Experimentally, Th3P4 (I-43d) has a volume of 22.85 Å³/atom (diffraction). trithorium tetraphosphide (Th₃P₄) (No. 166) was studied in GGA-PBEsol, where its volume equals 24.2 Å³ per atom.

Within LDA, niobium monotelluride (NbTe) (No. 187) is found to have a mean density of states in a window of roughly ±0.2 eV centred on EF of 0.672 states/eV per atom and a mean magnitude of the group velocity on the Fermi surface of 4.541 10⁵ m/s.

Within LDA, Tl2PBi (I-42d) is found to have a mean density of states in a window of roughly ±0.2 eV centred on EF of 0.162 states/eV per atom.

Within r2SCAN+D3(BJ)-ATM, Sc₂SnC (No. 166) is found to have a mean density of states in a window of roughly ±0.2 eV centred on EF of 0.339 states/eV per atom and a mean magnitude of the group velocity on the Fermi surface of 5.562 10⁵ m/s.

Within r²SCAN, LiCuGa₂Se₄ (No. 121) (-0.5% uniaxial strain along [100]) is found to have a strain-induced change in total energy of 0.074 meV atom⁻¹ and a σ_uniaxial (tensile > 0) of -0.214 GPa.

Within HSE, Sr4PbSe5 (I4/m) is found to have a calculated bandgap energy of 2.73 eV.

Within SCAN+rVV10, Hf₂ZrTi₃N₆ (No. 12) is found to have a volume of 10.6 Å³ per atom.

In3GaAlSb5 (R3m) was studied in r²SCAN, where its formation energy equals -0.23 eV atom⁻¹.